* orthorhombic CsPbBr3 (space group Pnma, no. 62), ε_[100] = +1%, uniaxial: PBE hole effective mass m_h* harmonically averaged over directions 1.592 m₀; vs lab value: unstrained CsPbBr3 (Pnma): hole mass = 0.24 m_e (single crystal, angle-resolved photoelectron spectroscopy)